Ca2FeSbO6 [P21/m, no. 11] / DFT (PBE) (remark: not the ground state) / magnetic moment per atom: 0.5 Bohr magnetons per atom
MgCdCrO4 [Imma] / r2SCAN meta-GGA / magnetic moment per atom: 0.3 Bohr magnetons per atom
CrMnTe2 [P4/mmm, no. 123] / DFT (PBE) / magnetic moment per atom: 2.2 Bohr magnetons per atom
MnCo2Ga [Fm-3m, no. 225], on the lattice of MnCo2Sb / DFT (PBE) / magnetic moment per atom: 1.1 Bohr magnetons per atom [experiment: unstrained MnCo2Ga (L21 full Heusler (Cu2MnAl type), Fm-3m): saturation moment per atom = 1.012 μB (magnetometry)]